DFT results

Within HSE06@PBE, TlSnF₃ (Pm3̄m) is found to have a computed E_gap of 0.90 eV.
Within PBE, ErCoAuB₂ (I4̄m2) is found to have a computed E_gap of 0.00 eV.
Within PBEsol, ZnWO₄ (zinc tungsten oxide) (P2/c) (applied [100]–[010] shear of +1.5%) is found to have a computed E_gap of 2.80 eV.
MnFeCo₂Ni₄ (Pmm2) ((010) in-plane biaxial strain of +1%) was studied in RPBE, where its computed E_gap equals 0.00 eV.
Within PBEsol, kalsilite (KAlSiO4) (P63) (+1% biaxial strain in the (0001) plane) is found to have a computed E_gap of 4.45 eV.
Bi₆S₂Se₃Te₄ (Cm) was studied in PBE+D3(BJ), where its computed E_gap equals 0.16 eV.
Within r²SCAN+D3(BJ), Bi4P2Te5Se (P3m1) (+2% biaxial strain in the (10-10) plane, other dimensions held) is found to have a computed E_gap of 0.00 eV.
FePtNi2 (P-6m2) (+1.2% uniaxial strain along [1-100]) was studied in PBE, where its computed E_gap equals 0.00 eV.
Within PBE0@PBE, ordered Hf₀.₇₅Zr₀.₂₅O₂ (P1) ((001) in-plane biaxial strain of +1.5%) is found to have a computed E_gap of 6.72 eV.
When ZrO2 (phase not stated) is measured, the band gap is 5.8 eV (gate oxide). Within PBEsol, ZrO₂ (zirconium oxide) (P2₁/c) (using the TiO₂ cell parameters) is found to have a computed E_gap of 4.11 eV.
When MgGeN2 (Pna21) is measured, the band gap is 4.28 eV (film, optical transmittance). Within LDA, orthorhombic magnesium germanium nitride (Pna2₁) is found to have a computed E_gap of 3.17 eV.
PbSi₄CGe₄ (Imm2) ((001) in-plane biaxial strain of +1%) was studied in LDA, where its computed E_gap equals 0.00 eV.
Experiment gives unstrained Ca2SnO4 (Pbam) a band gap of 5.05 eV. Ca₂SnO₄ (dicalcium stannate) (Pbam) (uniaxial strain ε = -0.5% along [001]) was studied in r2SCAN, where its computed E_gap equals 3.56 eV.
SnGeSi (Pmm2) (uniaxial strain ε = +1.5% along [001]) was studied in PBE, where its computed E_gap equals 0.00 eV.
CuAgCl₂ (P4̄m2) (at 1 GPa) was studied in PBE+D4 (remark: doubtful: the gap is so narrow that the bands may be crossed or inverted), where its computed E_gap equals 0.14 eV.
Within LDA, Si5C3 (P-43m) is found to have a computed E_gap of 0.00 eV.
When unstrained NaF (NaCl structure, Fm-3m) is measured, the band gap is 11.6 eV. Within GLLB-SC, rock-salt NaF (Fm-3m) (+1.5% shear strain between [001] and [110]) is found to have a computed E_gap of 12.00 eV.
Within GW (G₀W₀@PBE), rorisite (CaFCl) (P4/nmm) is found to have a computed E_gap of 8.97 eV.
Within PBEsol, Hf3Nb5N8 (Fmm2) (+3% biaxial strain in the (001) plane) is found to have a computed E_gap of 0.00 eV.
In the lab, TiO2 (I41/amd) shows an optical gap of 3.2 eV (the edge, not the first allowed direct transition, at room temperature, by optical absorption). TiO₂ (titania) (Pnma) was studied in PBE, where its computed E_gap equals 2.98 eV.
Experimentally, Mg0.5Zn0.5O (alloy) has a band gap of 4.5 eV (film, metastable solid solution). ordered Mg₀.₅Zn₀.₅O (P4̄m2) (applied [100]–[001] shear of +5.4%) was studied in GW (G₀W₀@PBE), where its computed E_gap equals 3.82 eV.
TaMoCo₂ (Cmmm) (applied [001]–[100] shear of +2.4%) was studied in revTPSS, where its computed E_gap equals 0.00 eV.
Within PW91, Li₂CdSiTe₄ (I4̄) (applied [100]–[001] shear of +4.5%) is found to have a computed E_gap of 1.56 eV.
LiBSe₂ (Cm) (at 20 GPa) was studied in PBE0, where its computed E_gap equals 0.00 eV.